DFT results

Task: estimate the r2SCAN+rVV10 result for lutetium on the strontium site in scheelite WSrO<sub>4</sub> (25% Lu) (remark: doubtful: differences from other cells or methods may come from unequal k-meshes, smearings or other settings).
Answer: max. atomic spin moment m<sub>s</sub> 0.370 μB

Task: estimate the vdW-DF2 result for Pd substituting for Ge in Hf3Ge2 (P4/mbm) (1 in 12).
Answer: mean density of states in a window of roughly ±0.4 eV centred on E<sub>F</sub> 0.733 states/eV per atom

Task: estimate the mBJ result for neutral arsenic on the sodium site in monoclinic NaAsS<sub>2</sub> (#9) (32-atom cell).
Answer: calculated width of the largest electronic gap close to E<sub>F</sub> 1.460 eV and calculated gap between the highest occupied and lowest unoccupied levels 1.460 eV
Measurements on undoped NaAsS2 (P21/c) find a band gap of 2.23 eV.

Q: What does r2SCAN give for a neutral Ga vacancy (site 3 of 3) in Ga3BN2As2 (Cm) (32-atom cell)?
A: The mean density of states in a window of roughly ±0.4 eV centred on E<sub>F</sub> is 0.113 states/eV per atom.

Q: What does HSE06+D3(BJ) give for iodine on the sulfur site (site 1 of 4) in triclinic SeS<sub>2</sub> (#1) (6.25% I)?
A: The calculated width of the largest electronic gap close to E<sub>F</sub> is 1.406 eV, the calculated gap between the highest occupied and lowest unoccupied levels is 1.406 eV, the total magnetization of the cell is 1 μB and the max. atomic spin moment m<sub>s</sub> is 0.340 μB.

Q: What does LDA give for I substituting for Se (next to 4 Hg) in Hg2ZnSe3 (P3m1) (1 in 12)?
A: The calculated gap between the highest occupied and lowest unoccupied levels is 0.000 eV.

Q: What does PBEsol give for a (1 1 0)-oriented cubic Ir<sub>2</sub>MnHf surface (#225) (8.9 Å film)?
A: The net magnetic moment μ is 1.02 μB/atom.

Q: What does HSE06 give for neutral cobalt on the aluminum site in antiperovskite AlCo<sub>3</sub>C (35-atom cell)?
A: The mean density of states in a window of roughly ±0.4 eV centred on E<sub>F</sub> is 0.157 states/eV per atom, the spin polarization P close to the Fermi level is 13.27 %, the total magnetization of the cell is 30.4 μB and the max. atomic spin moment m<sub>s</sub> is 2.408 μB.

Q: What does N12 give for a neutral Sb interstitial in YZnSbO (P4/nmm) (32-atom cell, from the pure elements) (remark: doubtful: it includes the strain energy of another functional's geometry)?
A: The ΔE<sub>f</sub> is 1.79 eV.

Q: What does PBEsol give for iron on the aluminum site (site 2 of 3) in hexagonal Al<sub>5</sub>W (#182) (1 in 40) (remark: doubtful)?
A: The total magnetization of the cell is 2.609 μB.

Q: What does PBEsol give for a neutral lead vacancy defect in orthorhombic PbCuYbSe<sub>3</sub> (#63) (36-atom cell, from the pure elements)?
A: The ΔE<sub>f</sub> is 1.89 eV.

Q: What does HISS give for the (110) surface of MgSnSb2 (I-42d) (4.6 Å film)?
A: The conduction band minimum below the vacuum level is 4.17 eV.

Q: What does r2SCAN give for PuRu2Si2 (I4/mmm)?
A: The mean density of states in a window of roughly ±0.4 eV centred on E<sub>F</sub> is 0.788 states/eV per atom, the spin polarization P close to the Fermi level is 39.95 % and the max. atomic spin moment m<sub>s</sub> is 4.978 μB.

Task: estimate the PBEsol result for tetragonal Ni<sub>2</sub>Pd<sub>3</sub>Fe<sub>3</sub>Mn<sub>2</sub> (#99) (remark: not the ground state).
Answer: lowest Γ-point phonon frequency excluding acoustic modes (imaginary reported as negative) 60.35 cm⁻¹

Task: estimate the r2SCAN result for monoclinic Cd<sub>4</sub>Ge<sub>4</sub>As<sub>3</sub>P<sub>5</sub> (#8).
Answer: mean density of states in a window of roughly ±0.4 eV centred on E<sub>F</sub> 0.219 states/eV per atom

Q: What does PBEsol give for arsenic on the nitrogen site (site 4 of 4) in trigonal W<sub>4</sub>VCN<sub>4</sub> (#156) (1 in 16)?
A: The mean density of states in a window of roughly ±0.4 eV centred on E<sub>F</sub> is 0.360 states/eV per atom.

Q: What does AM05 give for monoclinic Nb<sub>3</sub>Ti<sub>4</sub> (#11)?
A: The mean density of states in a window of roughly ±0.4 eV centred on E<sub>F</sub> is 1.556 states/eV per atom.

Q: What does rVV10 give for a sheet of monoclinic Mo<sub>2</sub>SSe<sub>2</sub>Te (#8) (3 layers)?
A: The m<sub>e</sub>* is 0.65 m_0.

Q: What does r2SCAN give for a (11-20)-oriented trigonal CrRbSe<sub>2</sub> surface (#164) (7.6 Å film)?
A: The conduction band minimum below the vacuum level is 3.04 eV.

Task: estimate the r2SCAN result for antimony on the tin site (next to 3 Ge and 1 Si) in monoclinic ordered Sn<sub>0.125</sub>Ge<sub>0.4375</sub>Si<sub>0.4375</sub> (#6) (1 in 4).
Answer: ΔE<sub>sub</sub> 0.50 eV

Task: estimate the r2SCAN result for a (0 1 0)-oriented Rh2O3(II)-type In<sub>2</sub>O<sub>3</sub> surface (5.5 Å film).
Answer: mean nearest-neighbour distance 2.084 Å, film thickness t from the outermost nuclear positions 4.777 Å and shortest interatomic distance d<sub>min</sub> 2.006 Å

Task: estimate the AM05 result for platinum on the palladium site in tetragonal Ag<sub>2</sub>PdCa<sub>3</sub> (#123) (1 in 4).
Answer: mean density of states in a window of roughly ±0.4 eV centred on E<sub>F</sub> 0.553 states/eV per atom

Task: estimate the LDA result for the (10-10) surface of Co3AuSn2 (P-3m1) (11.2 Å film).
Answer: mean density of states in a window of roughly ±0.2 eV centred on E<sub>F</sub> 1.197 states/eV per atom, spin polarization P close to the Fermi level -47.92 % and max. atomic spin moment m<sub>s</sub> 1.380 μB

Q: What does HSE06 give for neutral tungsten on the molybdenum site (site 2 of 8) in triclinic Mo<sub>9</sub>WGe<sub>4</sub>Si<sub>2</sub> (#1) (32-atom cell, from the pure elements) (remark: doubtful: it includes the strain energy of another functional's geometry)?
A: The ΔE<sub>f</sub> is 0.48 eV.

Task: estimate the PBEsol result for La2FeZnC (P4/mmm).
Answer: unit-cell edge length a 5.259 Å and cell parameter along the c axis 3.643 Å

Q: What does BLYP give for cadmium on the tungsten site in D019 Ir<sub>3</sub>W (1 in 6)?
A: The mean density of states in a window of roughly ±0.4 eV centred on E<sub>F</sub> is 0.506 states/eV per atom.

Task: estimate the r2SCAN result for Cd2Zn3S3Se2 (R3m).
Answer: unit-cell edge length a 4.004 Å and cell parameter along the c axis 49.85 Å

Q: What does PBEsol give for rhombohedral SnInBr<sub>3</sub> (#161)?
A: The calculated E<sub>gap</sub> is 1.48 eV.

Q: What does PET-OMAD-S (machine-learned potential) give for a neutral indium vacancy defect (site 1 of 3) in monoclinic Al<sub>5</sub>In<sub>3</sub>P<sub>6</sub>Sb<sub>2</sub> (#8) (48-atom cell, from the pure elements)?
A: The ΔE<sub>f</sub> is 3.30 eV.

Q: What does PET-OMat-S (machine-learned potential) give for tetragonal ordered Hf<sub>2.5</sub>Zr<sub>0.5</sub>Co<sub>2</sub> (#123)?
A: The formation enthalpy is -0.31 eV/atom.

Task: estimate the rev-vdW-DF2 result for trigonal GaGeS<sub>3</sub> (#162).
Answer: volume 20.8 Å3/atom

Q: What does SCAN give for trigonal AlBN<sub>2</sub> (#156)?
A: The calculated E<sub>gap</sub> is 4.80 eV.